Computed values

| compound | space group | case | method | average volume per atom [Å^3/atom] | measured |
|---|---|---|---|---|---|
| Cd2Hg2STe3 | Pm | -2.4% biaxial strain in the (100) plane | PW91 | 33.3 | - |
| indium nitride | - | - | PBEsol+D3(BJ) | 15.1 | volume = 15.39 Å³/atom (diffraction) |
| rock-salt gallium arsenide | - | - | DFT-PBE | 19.6 | GaAs (F-43m): volume = 22.59 Å³/atom (diffraction) |
| InGa$_2$Al$_3$N$_6$ | P3m1, No. 156 | -3% uniaxial strain parallel to [0001] | DFT-PBEsol | 11.4 | - |
| AlGaF6 | R-3 | +0.75% biaxial strain in the (0001) plane | PBE+D3 | 11.2 | - |
| LiBiO3 | P21/c | - | PET-MAD-S 1.6 (machine-learned potential) | 13.5 | - |
| A15 Nb$_3$Au | - | - | PET-OMat-S (machine-learned potential) | 18.0 | volume = 17.73 Å³/atom (diffraction) |
| HfGeSi$_4$N$_8$ | Pm, No. 6 | - | GFN1-xTB (tight binding) | 12.0 | - |
| PdS2 | Pbca | -1.6% biaxial strain in the (001) plane | PBE+D3(BJ) | 18.2 | unstrained PdS2 (Pbca): volume = 18.99 Å³/atom (diffraction) |
| YSc4N5 | Immm | -1.5% biaxial strain in the (001) plane | DFT-PBE | 11.9 | - |
| cobalt rhodite | Fd-3m, No. 227 | - | DFT (LDA) | 10.4 | - |
| Heusler MnPd2Sb | Fm-3m | +0.8% uniaxial strain along [001] | MACE-MPA-0 (machine-learned potential) | 17.0 | unstrained MnPd2Sb (Fm-3m): volume = 16.57 Å³/atom (diffraction) |
| SiSn | P63/mmc | - | GFN1-xTB (tight binding) | 18.8 | - |
| Ti$_2$VMoN$_4$ | Cm, No. 8 | under biaxial strain of +1.2% in the (010) plane | GFN1-xTB (tight binding) | 8.6 | - |
| La$_2$TiFeO$_6$ | Fm-3m, No. 225 | - | DFT (r2SCAN) | 12.1 | - |
| Mn$_2$FePtZn$_4$ | Pmmm, No. 47 | +2% uniaxial strain parallel to [100] | DFT (r2SCAN) | 13.9 | - |
| GeHfO3 | I4/m | at 0.5 GPa | PET-MAD-S 1.6 (machine-learned potential) | 16.0 | - |
| Ag$_3$CuPd$_2$Sn$_2$ | Amm2, No. 38 | - | PET-OMat-S (machine-learned potential) | 17.5 | - |
| PbCdSSe | Amm2 | - | rev-vdW-DF2 | 25.2 | - |
| Sb$_2$Se$_2$Te | R-3m, No. 166 | under biaxial strain of +2% in the (0001) plane | PBE+D3(BJ) | 28.3 | unstrained Sb2Se2Te (R3m): volume = 28.79 Å³/atom (diffraction) |
| Cd$_2$HgTe$_3$ | I-4m2, No. 119 | under biaxial strain of -2.4% in the (001) plane | DFT (r2SCAN) | 34.8 | - |
| ordered Na$_{0.5}$Li$_{0.5}$TaO$_3$ | R3, No. 146 | - | MACE-MPA-0 (machine-learned potential) | 12.5 | - |
| ordered AlP$_{0.5}$Sb$_{0.5}$ | P3m1, No. 156 | - | DFT-PBE | 25.2 | - |
| Cd3STe2 | Cm | -1.2% biaxial strain in the (001) plane | DFT (r2SCAN) | 31.3 | - |
| GeSi2O6 | C2 | +1% biaxial strain in the (100) plane | SevenNet-0+D3(BJ) (machine-learned potential) | 13.2 | - |
| ordered Ta$_{0.5}$Nb$_{0.5}$SSe | P-6m2, No. 187 | - | PBE+D3(BJ) | 20.0 | - |
| NbTi$_3$O$_8$ | P2/m, No. 10 | - | SevenNet-l3i5 (machine-learned potential) | 11.1 | - |
| Mo3SnS8 | P-6m2 | - | rev-vdW-DF2 | 19.0 | - |
| ordered PbS$_{0.4}$Se$_{0.4}$Te$_{0.2}$ | R-3m, No. 166 | - | PET-OMat-S (machine-learned potential) | 29.8 | - |
| PbRe$_2$O$_6$ | R-3m, No. 166 | +2.4% uniaxial strain parallel to [0001] | PET-MAD-S 1.6 (machine-learned potential) | 13.2 | - |
| rorisite (CaFCl) | - | at 2.5 gigapascals | DFT-PBEsol | 16.1 | CaFCl (P4/nmm) at ambient pressure: volume = 17.23 Å³/atom (diffraction) |
| Al3NPAs | P3m1 | - | DFT (LDA) | 17.3 | - |